Computed values

According to r2SCAN, LaAuIn3 in I4mm has a formation energy of -0.62 eV/atom. At the LDA level, WCo5 in Cmmm (remark: doubtful: it includes the strain energy of another functional's geometry) shows a formation energy of -0.05 eV/atom. In experiments on Pt2Al3 (P-3m1), the formation enthalpy is -475 kJ/mol (quoted from the de Boer and Pretorius compilations). According to OFR2, Pt2Al3 in P-3m1 (remark: doubtful: it includes the strain energy of another functional's geometry) has a formation energy of -1.02 eV/atom. According to HSE06, CuNiZn2Ge in P2/c (2/2 superlattice) has a formation energy of -0.15 eV/atom. According to optB88-vdW, half-Heusler YbPtSb (remark: doubtful: it includes the strain energy of another functional's geometry) has a formation energy of -0.99 eV/atom. According to PBEsol, Ir3NiAu in P2/c (2 + 2 superlattice) has a formation energy of 0.17 eV/atom. At the HSE06 level, Zr2NbVC2N2 in P2/m (2 + 2 superlattice) shows a formation energy of -1.04 eV/atom. When NbN (hexagonal) is measured, the formation enthalpy is -56.8 kcal/mol. According to RPA@r2SCAN, NbN (niobium nitride) in P-62m has a formation energy of -1.19 eV/atom. At the WC level, Pb3SnSe2S2 in Pmm2 (1/1 superlattice) (remark: doubtful) shows a formation energy of -0.58 eV/atom. At the PET-OMat-S (machine-learned potential) level, CaMgGeSiN4 in P1 (2/2 superlattice) shows a formation energy of -0.89 eV/atom. According to HSE06, chalcopyrite CuBSe2 has a formation energy of -0.25 eV/atom. According to PET-OMat-S (machine-learned potential), Au6CuPdIn2 in P3m1 (1/1 superlattice) has a formation energy of -0.07 eV/atom.